Computed values

formula  space group  system  method  V/N [Å3/atom]  measured
TiAl  P-6m2, No. 187  -  DFT (PBE)  17  -
TiMoAl6  P4/mmm, No. 123  -  PET-OMat-S (machine-learned potential)  15  -
ZrCoAuIn  P4mm, No. 99  -  PET-OMat-S (machine-learned potential)  18  -
tsumoite (BiTe)  -  -1.5% biaxial strain in the (0001) plane  GFN1-xTB (tight binding)  31  unstrained BiTe (P-3m1): volume = 33.94 Å³/atom (diffraction)
LiCH3S3  Pna21, No. 33  -  PBE+D3(BJ)  18  -
Ga5P3Sb2  R3m  -  DFT (r2SCAN)  24  -
Sc4AlN5  I4/mmm  -  DFT (PBEsol)  11  -
hcp Ni  P63/mmc, No. 194  +1.5% biaxial strain in the (0001) plane  PET-OMat-S (machine-learned potential)  11  unstrained Ni (Fm-3m): volume = 10.94 Å³/atom (diffraction)
Ge5Si3  P3m1, No. 156  -2.4% uniaxial strain along [0001]  DFT (r2SCAN)  21  -
HfZrNbN3  I4mm, No. 107  -  PET-MAD-S 1.6 (machine-learned potential)  12  -
HfNiSi  F-43m  +3% biaxial strain in the (001) plane  SevenNet-0 (machine-learned potential)  17  -
BiCoS3  P4mm, No. 99  -  rev-vdW-DF2  20  -
CSi5  P3m1, No. 156  -  DFT (PBEsol)  17  -
rock-salt SnTe  Fm-3m  -  DFT (PBE)  33  volume = 31.45 Å³/atom (diffraction)
Ga2PAs  P-4m2, No. 115  +1% biaxial strain in the (100) plane  PW91  23  -
Na2SnGeCl6  P4/mmm, No. 123  at 8 GPa  DFT (PBEsol)  24  -